Compound  Symmetry  System  expt.  Method  Remark  Result
delafossite silver indium oxide  -  -2.4% (10-10) biaxial strain  -  GGA-PBEsol  -  lowest optical phonon at the zone centre (negative if imaginary) 81.80 cm⁻¹
ordered Sc0.5In0.5N  P4/mmm  -  -  PET-OMat-S+D3(BJ) (machine-learned potential)  without LO-TO splitting  top optical phonon 520 cm-1
SnSi4C2Ge3  Cm  -  -  optB88-vdW  doubtful: it includes the strain energy of another functional's geometry  energy of formation 0.24 eV/atom
ordered GaSe0.5S0.5  P3m1  P = 4.5 GPa  -  PBE+D3(BJ)  -  volume 20.7 Å³/atom
BaNi2PAs  P4mm  -  -  MACE-MPA-0 (machine-learned potential)  -  lowest optical phonon at the zone centre (negative if imaginary) 94.68 cm⁻¹
Li3Ag  Fm-3m  -  -  GGA-PBEsol  without LO-TO splitting  top optical phonon 362 cm-1
HfSnS2Se2  Pm  +2.4% biaxial strain in the (100) plane, other dimensions held  -  HSEsol  -  calculated smallest direct gap 1.072 eV
ZrTiCu2  P4mm  -  -  GGA-PBE  -  density of states within about 0.4 eV of the Fermi level 1.107 states/eV per atom; spin polarisation near the Fermi level 0.06 %; largest spin moment on one atom 0.682 μB
HfVO4  Cmmm  at the lattice parameters of TiVO4  -  BLYP  -  density of states within about 0.2 eV of the Fermi level 0.591 states/eV per atom; spin polarisation near the Fermi level 99.99 %; largest spin moment on one atom 0.961 μB
indium nitride  -  +1.6% (0001) biaxial strain  unstrained InN (P63mc): band gap = 0.7 eV (approximate)  DFT-LDA  doubtful: the gap is so narrow that the bands may be crossed or inverted  calculated smallest direct gap 0.052 eV
Li2BiSbO6  P4/m  -  -  MACE-MPA-0 (machine-learned potential)  -  volume 12.5 Å³/atom
BiTaO2Se2  Cmmm  -  -  BLYP  -  density of states within about 0.2 eV of the Fermi level 0.370 states/eV per atom
Mn3Ir3Sn2  P4mm  -  -  GGA-PBEsol  -  density of states within about 0.2 eV of the Fermi level 0.897 states/eV per atom; spin polarisation near the Fermi level -10.38 %; largest spin moment on one atom 2.866 μB
LaLuO3  P3m1  +1.6% biaxial strain in the (0001) plane  -  GGA-PBEsol  doubtful  energy relative to the unstrained cell 5.792 meV/atom
V  Im-3m  -  bulk modulus = 161.9 GPa (isothermal)  r2SCAN meta-GGA  -  bulk modulus 200 GPa
Fe2Ru2Ni  I4mm  -  -  vdW-DF-cx  doubtful: it includes the strain energy of another functional's geometry  energy of formation 0.13 eV/atom
LaB12Si  P4/mmm  -  -  SevenNet-l3i5 (machine-learned potential)  -  shear modulus (Hill average) 46.12 GPa; Young's modulus (Hill average) 126.4 GPa; elastic constant C11 348.1 GPa; elastic constant C12 68.72 GPa; elastic constant C13 65.58 GPa; elastic constant C33 370.4 GPa
ScYAl2N4  P2/m  -  -  PET-MAD-S 1.6 (machine-learned potential)  -  volume 10.6 Å³/atom
MoTaN2  P-6m2  -  -  DFT-LDA  -  density of states within about 0.2 eV of the Fermi level 0.547 states/eV per atom; mean Fermi velocity 3.382 10⁵ m/s
L21 LuAu2In  -  -  a = 6.822 Å (Heusler type, 298 K, cubic cell doubled relative to CsCl cell)  GGA-PBE  -  lattice constant a 6.934 Å; density 13.62 g/cm³; mean distance to the nearest neighbour 3.002 Å
SrH4O3  Pmc21  -  -  optB88-vdW  -  volume 9.2 Å³/atom
hexagonal manganese telluride  -  +0.8% (0001) biaxial strain  unstrained MnTe (P63/mmc): volume = 25.70 Å³/atom (300 K, diffraction)  GGA-PBE  -  volume 23.7 Å³/atom
PbZnS2  P3m1  -  -  HSE06@PBE  -  calculated smallest direct gap 2.320 eV
Cu8O3S  P-42m  -  -  MACE-MPA-0+D3(BJ) (machine-learned potential)  doubtful: it relaxed to a cell whose proportions differ from the given one's by over 8%  elastic constant C11 91.38 GPa; elastic constant C12 83.51 GPa; elastic constant C13 97.51 GPa; elastic constant C33 135.1 GPa; elastic constant C44 -14.49 GPa
layered LCO  -  +1% (0001) biaxial strain  -  GGA-PBE  doubtful  static permittivity 18.1
TiVGe4  F222  +3% uniaxial strain along [010]  -  SCAN  -  density of states within about 0.2 eV of the Fermi level 0.459 states/eV per atom
ordered In1.5Ga0.5O3  R3  -  -  GGA-PBE  -  density 6.851 g/cm³; mean distance to the nearest neighbour 2.073 Å; lattice constant a 5.449 Å; lattice constant c 14.43 Å; mean distance from the Ga site to its 6 nearest neighbours 2.052 Å
HfMoS3Te  P3m1  -  -  rev-vdW-DF2  -  volume 21.4 Å³/atom
zinc blende ZnS  F-43m  -  formation enthalpy = -49.2 kcal/mol (zinc blende, 298 K)  GGA-PBE  -  energy of formation -0.82 eV/atom
ordered WSe0.25S1.75  Cm  -2.4% (100) biaxial strain  -  GGA-PBE  -  hole mass (harmonic mean over directions) 0.759 m_e
Ru2Ir5Co5  P3m1  +3% (10-10) biaxial strain  -  GGA-PBEsol  -  volume 13.1 Å³/atom
SnSSe  -  sheet, +2.4% uniaxial strain along a shortest lattice vector, other dimensions held  -  r2SCAN meta-GGA  doubtful  electron affinity 5.53 eV